Calculated properties

1. Mo2SSe3 (space group P3m1): GW (G0W0 from PBE) calculated band gap Eg 0.98 eV
2. Ga3InN3Sb (space group P3m1), -1% biaxial strain in the (0001) plane: rev-vdW-DF2 DOS near EF (about ±0.2 eV) 0.128 states/eV per atom, strain energy 3.131 meV per atom, average of the two in-plane principal stresses (tension taken as positive) -3.072 GPa
3. Sn2Zn3Pt3 (space group Pm), +0.8% uniaxial strain along [010]: GGA-PBE first-shell Sn bond distance (max.) 3.062 Å, average strain perpendicular to the loading direction -0.370 %
4. MgO, +1.6% biaxial strain in the (111) plane: GGA-PBEsol atomic volume 9.6 Å^3/atom; vs experimental value: unstrained MgO (Fm-3m): volume = 9.33 Å³/atom (298 K, diffraction)
5. Li2BiCl5 (space group I4/m): DFT-LDA (remark: doubtful) ρ 3.666 g/cm3, lattice parameter a 8.140 Å
6. TiNbO4 (space group I-4m2): GGA-PBEsol magnetization M 0.09 μB/atom
7. Mn2ScLuO6 (space group P-3m1): GGA-PBEsol (remark: doubtful) spin polarisation in the vicinity of the Fermi level -22.87 %
8. Sn2InCuAg4 (space group Pm), -3% biaxial strain in the (010) plane: r²SCAN atomic volume 19.1 Å^3/atom
9. Ni3Co3Mn2 (space group Pmm2), +2.25% shear strain between [100] and [001]: r²SCAN magnetization M 1.71 μB/atom
10. RuZrBa2O6 (space group P4/mmm): GGA-PBEsol (remark: doubtful) DOS near EF (about ±0.2 eV) 0.443 states/eV per atom, spin polarisation in the vicinity of the Fermi level 7.19 %, largest atomic spin magnetic moment 0.476 μ_B
11. BaCa3Mn4F16 (space group Cm): PBE+U formation energy from the elements -3.54 eV per atom
12. Al5P4Bi (space group I-4): revPBE+D3 B0 77 GPa